First-principles data

LDA predicts that CsNa₂TaSe₃S (Cm, monoclinic) has a theoretical energy band gap of 2.0 eV. HSEsol gives La₃Sn₄Ge₂ (C2/m, monoclinic) a theoretical energy band gap of 0.0 eV. PBEsol+DMFT predicts that Zr2PdAu3 (P4mm) has a theoretical energy band gap of 0.0 eV. LDA predicts that Y₂FeCoGe₄ (C2, monoclinic) has a theoretical energy band gap of 0.0 eV. r2SCAN+rVV10 predicts that MgZn₂Cl₆ (C2/m, monoclinic) ((001)-plane biaxial strain: -1.5%) has a theoretical energy band gap of 5.1 eV. r²SCAN gives Rh3Co5 (I-4m2) a theoretical energy band gap of 0.0 eV. HSE12s gives Ba₂TlSbO₆ (P4/mmm, tetragonal) a theoretical energy band gap of 0.0 eV. BEEF-vdW predicts that Pd5AuBi4 (Immm) (at 2 GPa) has a theoretical energy band gap of 0.0 eV. HSE gives InB3N2P2 (Pmm2) (+1.5% biaxial strain in the (010) plane) a theoretical energy band gap of 0.6 eV. HISS gives Ta2MoAl7Co (Cm) a theoretical energy band gap of 0.0 eV. revTPSS predicts that MgCd₃O₄ (P-4m2, tetragonal) has a theoretical energy band gap of 0.2 eV. r2SCAN+D3(BJ) gives C6H12Se2 (P-1) a theoretical energy band gap of 1.9 eV. GGA-PBEsol gives ScMn₂Zn₄ (I4/mmm, tetragonal) (remark: not the ground state) a theoretical energy band gap of 0.0 eV. HSE predicts that HfIrGa5 (P4/mmm) has a theoretical energy band gap of 0.0 eV. HSE gives InB3N3P (Amm2) a theoretical energy band gap of 0.0 eV. rVV10 gives Fe₂I₅Br (Cm, monoclinic) (remark: doubtful: the run may have ended in a false, metastable or unconverged electronic or spin state) a theoretical energy band gap of 0.2 eV. HISS gives Y₉Al₃SO₂ (P-3m1, trigonal) (+1.5% axial strain along [0001] at fixed cross-section) a theoretical energy band gap of 0.0 eV. r²SCAN gives Cs2VBr4I2 (I4/mmm) a theoretical energy band gap of 0.0 eV. AM05 gives La₃Ni₂C₆ (I4/mmm, tetragonal) a theoretical energy band gap of 0.0 eV. B1WC predicts that AgGaSeSO₈ (C2/m, monoclinic) (C2/m ordering, 100% unlike pairs) has a theoretical energy band gap of 3.3 eV. r2SCANh predicts that Sr₃Fe₃Si₂SbO₁₄ (P321, trigonal) (moments aligned ↑↑↓) has a theoretical energy band gap of 3.5 eV. MS2 gives ZnAl₄As₄S (R3m, rhombohedral) ((0001)-plane biaxial strain: -2.4%) a theoretical energy band gap of 1.6 eV. N12-SX gives trigonal BaSi2 (P-3m1) (+1.5% biaxial strain in the (11-20) plane, other dimensions held) a theoretical energy band gap of 0.0 eV. Measurements on unstrained BaSi2 (Pnma) find a band gap of 1.24 eV (diffuse reflectance). r2SCAN+rVV10 predicts that HfCl2 (Fmm2) (on the lattice of TiCl2) has a theoretical energy band gap of 0.9 eV.